Calculated properties

(110) Rh$_2$UO$_6$ surface in P4$_2$/mnm by r2SCAN meta-GGA → γ$_{surf}$ 1.3 J/m^2
LiPmSb$_2$ in P4/nmm by r²SCAN+rVV10 → ρ 6.54 g cm⁻³, formation energy ΔE$_{cp}$ relative to the most competing phases -22 meV per atom, DOS at the Fermi level 0.24 per eV per atom
Tl$_2$BaSe$_2$ in R$\bar{3}$m by G0W0 from r²SCAN (with r²SCAN's spin-orbit coupling added) → calculated E$_g$^dir (G0W0+SOC) 2.26 eV, calculated minimum direct gap minus fundamental gap from G0W0 with spin-orbit coupling 0.00 eV
CaPtP in Pmc2$_1$ by r2SCAN meta-GGA → ρ 7.47 g cm⁻³, formation energy ΔE$_{cp}$ relative to the most competing phases -101 meV per atom, atomization energy per atom 5.01 eV per atom, DOS at the Fermi level 0.05 per eV per atom
Ca$_3$Cu$_{12}$RhSn$_{16}$O$_{48}$ in P1 by HSE06 hybrid DFT → calculated bandgap 2.8 eV
Ba$_4$Ag in P4/nbm by r2SCAN meta-GGA → V/N 54 Å3/atom
Ta3Ge in P42/n, (110) surface by r2SCAN meta-GGA → γ$_{surf}$ 2.1 J/m^2
Na$_2$AuSb in Cmcm by r²SCAN+rVV10 → formation energy per atom -0.5 eV per atom
Bi$_2$GeO$_5$ in Cmc2$_1$ by HSE06 hybrid DFT → calculated bandgap 3.8 eV [observed: Bi2GeO5 (orthorhombic, Cmc21): optical gap 3.35 eV (powder, nanostructure, from absorption edge near 370 nm, nanosheet microflowers, UV-vis diffuse reflectance)]
Y$_{12}$Si$_5$S$_{28}$ in P1, neutral sulfur vacancy (V$_{\mathrm{S}}$), S-rich growth conditions by r2SCAN meta-GGA → defect formation energy 2.6 eV
YAg$_2$ in I4/mmm by r2SCAN meta-GGA → formation energy per atom -0.3 eV per atom [observed: formation enthalpy -79.8 kJ/mol (high-temperature direct synthesis calorimetry)]
Ag$_2$GaBS$_4$ in I$\bar{4}$ by G0W0 from r²SCAN (with r²SCAN's spin-orbit coupling added) → calculated E$_g$^dir (G0W0+SOC) 3.01 eV, calculated minimum direct gap minus fundamental gap from G0W0 with spin-orbit coupling 0.14 eV
ZrNbNi$_6$ in P$\bar{6}$m2 by DFT (PBEsol) → V/N 12 Å3/atom
BaCa$_2$O$_3$ in P$\bar{3}$m1, copper-on-calcium substitution (Cu$_{\mathrm{Ca}}$) by the study of a defect (r²SCAN, against HSE06's band edges) → formation energy of the defect with the Fermi level at mid-gap, under growth conditions that favour it 1.90 eV, mid-gap defect formation energy minimised over sites and allowed chemical potentials 1.90 eV
Ba2CaO3 in P-3m1, interstitial Li by a hydrogen-like model (on r²SCAN's band mass) (remark: a hydrogen-like estimate) → E$_C$ − E$_D$ 0.01 eV, trap depth of the deepest defect level, relative to the nearest band edge 0.01 eV
Pd$_3$Ga in I4/mmm by r2SCAN meta-GGA → formation energy per atom -0.5 eV per atom
TiAl$_{31}$Bi$_{16}$Sb$_{16}$ in C2 by HSEsol → formation energy per atom -0.1 eV per atom
K$_5$BaNbAs$_4$ in Cc by HSE06 hybrid DFT → calculated bandgap 1.7 eV
(001) ScRh$_3$Sb surface in I4mm by the study of adsorption in HSE06+D4 (starting from r²SCAN's structures) → hydrogen adsorption energy E$_{ads}$ at the HSE06-D4 level -1.10 eV
Fe11Si5 in I4/mmm by r2SCAN meta-GGA (remark: the magnetic order is undecided) → magnetic moment 1.0 μ_B/atom
Ba$_{12}$La$_8$Ti$_7$SnNb$_8$O$_{60}$ in P3m1 by r2SCAN meta-GGA → V/N 14 Å3/atom
BaEuHfZrO$_6$ in F$\bar{4}$3m by HSE06 hybrid DFT → V/N 14 Å3/atom
(311) C15 ZrMo$_2$ surface by the study of adsorption in HSE06+D4 (starting from r²SCAN's structures) → hydrogen adsorption energy E$_{ads}$ at the HSE06-D4 level -1.17 eV, chlorine adsorption energy E$_{ads}$ at the HSE06-D4 level -2.99 eV, difference in adsorption energies ΔE$_{ads}$(H) − ΔE$_{ads}$(Cl) from D4-corrected HSE06 1.82 eV
Sr$_4$Ge$_3$O$_{10}$ in I4/mmm by r2SCAN meta-GGA → magnetic moment 0.0 μ_B/atom